First-principles data

HSE run on orthorhombic Nb3Pd [#65] (remark: doubtful: it includes the strain energy of another functional's geometry) finished: E_form = -0.22 eV atom⁻¹
HSE run on orthorhombic Al2B3As3Sb2 [#44] finished: E_form = 0.10 eV atom⁻¹
GGA-PBEsol run on LuNbS3O [C2] finished: E_form = -1.65 eV atom⁻¹
GGA-PBEsol run on orthorhombic CuAlSTe [#24] finished: E_form = -0.50 eV atom⁻¹
LDA run on hexagonal CsPbSb [#186] finished: E_form = -0.38 eV atom⁻¹
r²SCAN run on orthorhombic LaZn [#74] finished: E_form = -0.30 eV atom⁻¹ [expt.: LaZn (Pm-3m): formation enthalpy -60 kJ/mol, or -0.311 eV per atom (give or take 0.053, at 298 K, by solution calorimetry in tin)]
r²SCAN run on tetragonal Mg2CdZn2Se5 [#119] finished: E_form = -1.06 eV atom⁻¹
MACE-MPA-0 (machine-learned potential) run on orthorhombic TaCu [#63] finished: E_form = 0.08 eV atom⁻¹
optB88-vdW run on tetragonal CaZrPt2 [#123] finished: E_form = -1.06 eV atom⁻¹
HSE run on trigonal Zr6Sn2O [#164] (remark: doubtful: it includes the strain energy of another functional's geometry) finished: E_form = -0.96 eV atom⁻¹
BEEF-vdW run on rhombohedral Cd2Zn3SeTe4 [#160] (remark: doubtful: it includes the strain energy of another functional's geometry) finished: E_form = -0.48 eV atom⁻¹
r²SCAN run on orthorhombic Ca2ThTe4 [#65] finished: E_form = -1.70 eV atom⁻¹